| Formula | Symmetry | Case | Functional | Result | expt. |
|---|---|---|---|---|---|
| trigonal Li₂SnF₆ | P3̄1m | - | SevenNet-0 (machine-learned potential) | incompressibility 56 GPa | - |
| orthorhombic MgLa₃N | Pmmm | - | HSE12s | average DOS within approximately ±0.2 eV of the Fermi level 0.851 states/eV per atom | - |
| rhombohedral HgS | R3m | - | GGA-PBEsol | cell volume per atom 25.4 Å³ per atom | HgS (F-43m): volume 25.05 Å³/atom (diffraction) |
| VNb2Si2C5 | P3m1 | - | PET-OMat-S (machine-learned potential) | lowest optical phonon frequency at Γ (imaginary shown as negative) 31.90 cm⁻¹ | - |
| tetragonal Co₂As | I4/mmm | - | HSE06 | cell volume per atom 12.3 Å³ per atom | Co2As (P-62m): volume 12.40 Å³/atom (diffraction) |
| orthorhombic ZnGa₃ | Cmmm | - | LDA | calculated E_gap 0.00 eV | - |
| tetragonal Nb₂VSi₂ | P4/mbm | - | r²SCAN | E_f -0.66 eV per atom | - |
| orthorhombic FeSi₂ | - | +3% biaxial strain parallel to (100) | HSE06 | calculated minimum direct band gap 1.693 eV; m_h* (harmonic average over directions) 0.270 m₀; strain energy 31.53 meV/atom; ⟨σ_∥⟩ (tension positive) 13.22 GPa | unstrained FeSi2 (Cmce): hole mass 0.9 m_e (multi-band fit to Udono's measured conductivity); unstrained FeSi2 (β, Cmce): smallest direct gap 0.89 eV (85 K, optical measurements) |